How well do first-principles methods describe BaYAgSe3 (Cmcm)?

Volume. Calculations give 25.92 Å³/atom with PBEsol, 26.01 Å³/atom with PET-OMAD-S (machine-learned potential), 27.19 Å³/atom with r2SCANh, 27.23 Å³/atom with r2SCAN, 26.13 Å³/atom with HSEsol, 27.47 Å³/atom with PBE, 26.69 Å³/atom with PET-MAD-S 1.6+D3(BJ) (machine-learned potential), 25.17 Å³/atom with LDA, 26.17 Å³/atom with WC, 26.68 Å³/atom with r2SCAN+rVV10, 27.18 Å³/atom with HSE06, 26.64 Å³/atom with r2SCAN+D3(BJ), 29.16 Å³/atom with GAM and 27.61 Å³/atom with MACE-MPA-0 (machine-learned potential). Experiment gives 26.36 Å³/atom (diffraction).